Crystal	Symmetry	System	Method	Remark	V/N [Å^3/atom]	experiment
orthorhombic CsK2O4RbZn2	Amm2	-	r2SCAN+D3(BJ)	-	22	-
orthorhombic FeMn	Pmmn	-	MACE-MPA-0 (machine-learned potential)	-	10	-
rhombohedral AlO6V3	R3	-	HISS	not the ground state	10	-
Sr2AlO3H	I4mm	-	DFT-PBEsol	-	13	-
Ni2Cd3	P-3m1	-	HSE03	-	18	-
IrO2	Pa-3	-	mBEEF	-	10	IrO2 (P42/mnm): volume = 10.68 Å³/atom (diffraction)
Ti3Bi	P63/mmc	-	PET-MAD-S 1.6 (machine-learned potential)	-	19	-
NaRuF6	P312	-	SevenNet-0 (machine-learned potential)	-	16	-
cubic BaMoO3	-	-1% [001] uniaxial strain	DFT-HSE06	-	13	-
orthorhombic CaHf2O6Pb	Imm2	+3% equibiaxial strain in (100)	DFT-PBEsol	-	14	-
monoclinic Nb2PdS4Se2	C2/m	-	rev-vdW-DF2	-	20	-
δ-Al3Pd2	-	-	PET-OMat-S (machine-learned potential)	-	16	-